Calculated properties

Within r2SCANh, VAsO5 in P-1 is found to have a calculated lowest direct band-gap energy E<sub>dir</sub> of 2.486 eV.
Within PET-MAD-S 1.6 (machine-learned potential), monoclinic GeO<sub>7</sub>Sc<sub>2</sub>Si in Cm (+3% shear deformation between [010] and [001]) is found to have an E<sub>strained</sub> − E<sub>unstrained</sub> of 2.718 meV atom⁻¹ and a stress in shear of 2.410 GPa.
A sheet of PtSSe was studied in GGA-PBE (remark: doubtful), where its electron affinity (EA) equals 4.84 eV.
rhombohedral PdRuSi<sub>4</sub> in R-3m (-1% biaxial strain parallel to (0001)) was studied in GGA-PBE, where its calculated band-gap energy equals 0.00 eV.
monoclinic HfN<sub>2</sub>Ti in C2/m (+1.6% biaxial strain parallel to (001)) was studied in GGA-PBE, where its volume equals 11.0 A^3/atom.
orthorhombic silicon in Cmcm was studied in SCC-DFTB (tight binding) (remark: doubtful: it includes the strain energy of another functional's geometry), where its ΔE relative to Pm-3m equals 52.33 meV atom⁻¹.
Within GGA-PBE, tetragonal CN<sub>5</sub>Nb<sub>5</sub>Zr in P4mm (remark: doubtful: it includes the strain energy of another functional's geometry) is found to have an E<sub>f</sub> of -1.04 eV per atom.
orthorhombic Al<sub>2</sub>Ga<sub>3</sub>PSb<sub>4</sub> in Imm2 was studied in GGA-PBEsol (remark: doubtful: the gap is so narrow that the bands may be inverted), where its harmonic average of the effective mass of holes over crystal directions equals 0.080 m_e.
orthorhombic AlGaN<sub>2</sub> in Pmn2<sub>1</sub> was studied in GGA-PBE, where its E<sub>f</sub> equals -0.89 eV per atom.
Within PBE+D3(BJ), In3GaSe4 in Pm (-2.4% uniaxial strain along [100]) is found to have a calculated band-gap energy of 0.47 eV.
Within GGA-PBE, B2 WMo in Pm-3m (-1.5% uniaxial strain along [111]) (remark: without LO-TO splitting) is found to have a highest Γ-point phonon frequency of 190 cm^-1.
Within LDA, rhombohedral CdO<sub>2</sub>Zn in R-3m (at p = 12 GPa) (remark: doubtful: the gap is so narrow that the bands may be crossed or inverted) is found to have a calculated band-gap energy of 0.09 eV.
Cd2CoReO6 in P21/c was studied in PBE+U, where its volume equals 11.8 A^3/atom.
Within r²SCAN, a sheet of CIY (uniaxial Δa/a<sub>0</sub> = +2.25%, with a the shortest lattice vector) is found to have a work function φ of 4.37 eV.
Within CHGNet 0.3.0 (machine-learned potential), hexagonal elemental silver in P6/mmm (remark: without LO-TO splitting) is found to have a highest Γ-point phonon frequency of 155 cm^-1.
orthorhombic O<sub>8</sub>TaV<sub>3</sub> in Cmmm (+1.6% biaxial strain parallel to (100)) was studied in PET-OMat-S (machine-learned potential), where its E<sub>strained</sub> − E<sub>unstrained</sub> equals 9.162 meV atom⁻¹ and its average of the two in-plane principal stresses (tension taken as positive) equals 8.214 GPa.
Within PBE+U, Ni2Pb3O8 in C2 is found to have an a-axis lattice constant of 9.086 Å, a unit-cell edge length b of 6.746 Å, a cell length c of 5.634 Å and a conventional unit-cell parameter β of 98.20 deg.
Within r2SCAN+rVV10, tetragonal BaGe<sub>3</sub>O<sub>9</sub>Sr<sub>2</sub> in P4/mmm (remark: doubtful: it includes the strain energy of another functional's geometry) is found to have an E<sub>f</sub> of -2.53 eV per atom.
Within PBE+U, Ba5Mn2SbO10 in I4/mmm is found to have a volume of 16.5 A^3/atom.
tetragonal AlGa<sub>4</sub>P<sub>5</sub> in I-4 was studied in HSE06@PBE, where its calculated band-gap energy equals 2.29 eV.
Within GGA-PBEsol, trigonal MgO<sub>4</sub>Zn<sub>3</sub> in P3m1 (under uniaxial strain of +4.5% in the [0001] direction) is found to have a calculated lowest direct band-gap energy E<sub>dir</sub> of 0.988 eV. When Mg0.25Zn0.75O (alloy, wurtzite, P63mc) is measured, the band gap is 3.8 eV (film, 300 K, optical absorption).
orthorhombic Hg<sub>2</sub>Se<sub>2</sub>TeZn in Immm was studied in WC, where its calculated band-gap energy equals 0.00 eV.
Within PBEsol+U, orthorhombic HfO<sub>8</sub>Ti<sub>2</sub>Zr in C222 (-0.75% biaxial strain parallel to (001)) is found to have an E<sub>strained</sub> − E<sub>unstrained</sub> of 0.874 meV atom⁻¹ and an average of the two in-plane principal stresses (tension taken as positive) of -1.466 GPa.
tetragonal Ba<sub>2</sub>O<sub>6</sub>TiZr in P4/mmm (under uniaxial strain of +3% in the [001] direction) was studied in r²SCAN (remark: doubtful), where its harmonic average of the effective mass of holes over crystal directions equals 1.336 m_e.
Within HSE06@PBE, trigonal LiNaS<sub>2</sub> in P3m1 is found to have a calculated lowest direct band-gap energy E<sub>dir</sub> of 2.276 eV.
tetragonal Se<sub>5</sub>Sn<sub>4</sub>Zn in I4/mmm (at p = 6 GPa) was studied in GGA-PBEsol (remark: doubtful), where its density of states within about 0.2 eV of the Fermi energy equals 0.144 states/eV per atom.
Within vdW-DF-C09, theophrastite (H<sub>2</sub>NiO<sub>2</sub>) (-0.75% biaxial strain parallel to (0001)) is found to have a magnetic moment of 0.40 μB/atom.
Within PBE+D3, orthorhombic phosphorus in Cmce is found to have a density of states within about 0.4 eV of the Fermi energy of 0.044 states/eV per atom.
Na2CO3 in C2/m (+3% biaxial strain in the (001) plane) was studied in r²SCAN, where its calculated band-gap energy equals 4.76 eV.
Within GGA-PBE, BaRuO3 in Imma (on the lattice of SrRuO3) is found to have a magnetic moment of 0.30 μB/atom. Experiment gives unstrained BaRuO3 (3C cubic perovskite, Pm-3m) a saturation moment per atom of 0.16 μB.
hexagonal Mo<sub>3</sub>Se<sub>8</sub>Ta in P-6m2 (-0.8% biaxial strain parallel to (0001)) was studied in GFN1-xTB (tight binding), where its density of states within about 0.4 eV of the Fermi energy equals 0.286 states/eV per atom, its E<sub>strained</sub> − E<sub>unstrained</sub> equals 1.201 meV atom⁻¹ and its average of the two in-plane principal stresses (tension taken as positive) equals -1.301 GPa.
Within LDA, a sheet of InS (+1.6% uniaxial strain in its plane, at right angles to a shortest lattice vector) is found to have a calculated band-gap energy of 1.80 eV.